Crystal; Space group; Case; observed; Theory; Remark; Volume [Å³ per atom]
ZrCoGe2; P4/nmm; -; -; vdW-DF3-opt1; -; 16
Ge₂HfZr; R3̄m, No. 166; -; -; BEEF-vdW; -; 20
FeNb₅; P4/mmm, No. 123; +1.6% isotropic strain within the (001) plane; -; r2SCAN+rVV10; -; 17
STe₂Zn₃; C222, No. 21; -; -; DFT (PBEsol); -; 22
LiBiS2; R-3m; -; -; DFT-LDA; -; 20
BiFTe; P3m1, No. 156; -; -; SevenNet-0+D3(BJ) (machine-learned potential); doubtful: it relaxed to a cell whose proportions differ from the given one's by over 8%; 25
T2-Al₂C₂Mg; P3̄m1, No. 164; -; volume 11.49 Å³/atom (298 K, diffraction); PET-OMat-S (machine-learned potential); -; 12
InO₃Sc; Imma, No. 74; -; -; optB88-vdW; -; 13
BeCd₂Se₃; P3m1, No. 156; -; -; PET-OMAD-S (machine-learned potential); -; 24
Au₂Ge₂Sr; I4/mmm, No. 139; -; volume 21.05 Å³/atom (diffraction); DFT (PBEsol); -; 22
ZnZr₅; P6̄2m, No. 189; -; -; PET-OMAD-S (machine-learned potential); -; 21
Sn2Si3Ge5; R3m; -; -; DFT (PBEsol); -; 24
AgBSnO4; I-4; -; -; MS-PBEl; -; 14
CaCd₄O₆Sr; C2, No. 5; -; -; r2SCAN meta-GGA; -; 14
monteponite (CdO); -; -; volume 12.94 Å³/atom (diffraction); AM05; -; 13
Ru₂SnZr; Fm3̄m, No. 225; +1% isotropic strain within the (001) plane; -; DFT (PBEsol); -; 17